Calculated properties

Within PW91, trirutile-type magnesium tantalate (+1.6% uniaxial deformation along [001], cell otherwise fixed) is found to have a theoretical band gap of 2.94 eV. Experimentally, unstrained MgTa2O6 (P42/mnm) has a band gap of 4.28 eV (absorption edge in optical transmission).
Mn2AlO4 (Imma) (+1% biaxial strain in the (001) plane) was studied in DFT-PBE, where its theoretical band gap equals 0.00 eV.
Within HSE06@PBE, Ga2AlP3 (P3m1) is found to have a theoretical band gap of 2.25 eV.
LiPb (Fd-3m, no. 227) was studied in DFT (LDA), where its theoretical band gap equals 0.00 eV.
Within DFT-PBEsol, a free-standing 2D crystal of Bi3GaTe6 is found to have a theoretical band gap of 0.35 eV.
3C-silicon carbide (+2.4% uniaxial deformation along [001], cell otherwise fixed) was studied in GW (G₀W₀@PBE), where its theoretical band gap equals 2.03 eV. Experiment gives unstrained SiC (3C, F-43m) a band gap of 2.2 eV (bulk).
Sr3ZrTi2O9 (P-3m1, no. 164) (biaxially strained by -1.5% in the (11-20) plane) was studied in GLLB-SC, where its theoretical band gap equals 4.48 eV.
Pb2SnI6 (P-3m1) (+3% biaxial strain in the (0001) plane, other dimensions held) was studied in HSE06@PBE, where its theoretical band gap equals 2.54 eV.
Ba2YCu3O8 (P4/mmm, no. 123) was studied in DFT-r2SCAN, where its theoretical band gap equals 0.00 eV.
Within HSE06@PBE, SnO (tin monoxide) (Cmc21, no. 36) is found to have a theoretical band gap of 1.95 eV. In the lab, SnO (P4/nmm) shows a band gap of 0.7 eV.
Within PBE0, HfO2 (hafnium oxide) (I41/amd, no. 141) (with the lattice vectors of TiO2) is found to have a theoretical band gap of 6.90 eV. Experimentally, HfO2 (phase not stated) has a band gap of 6.0 eV (gate dielectric).
AuSn (R-3m, no. 166) was studied in DFT-PBEsol, where its theoretical band gap equals 0.00 eV. When AuSn (B8_1, P63/mmc) is measured, the band gap is 0 eV (a metal, no gap).